{"formula": "orthorhombic Pt2ZnGa2Ge", "sg": "Pnma, No. 62", "xc": "revTPSS", "volume per atom [Å3/atom]": 17.2}
{"formula": "orthorhombic CdP2", "xc": "r2SCAN+rVV10, harmonic", "lowest optical phonon frequency ω_opt(Γ) in r2SCAN (< 0 if imaginary) [1/cm]": 56, "highest Γ-point phonon frequency without LO-TO splitting (r2SCAN) [1/cm]": 467, "lowest wavenumber of the cell-doubling phonons calculated with r2SCAN (negative if imaginary) [1/cm]": 39, "r²SCAN minimum phonon frequency (negative if imaginary, otherwise set to 0) [1/cm]": 0, "r²SCAN maximum phonon frequency ω_max [1/cm]": 471, "avg. phonon freq. (DFT, r2SCAN) [1/cm]": 237, "experiment": "CdP2 (P43212): highest zone-centre phonon = 465.7 cm⁻¹ (single crystal, infrared reflectance)"}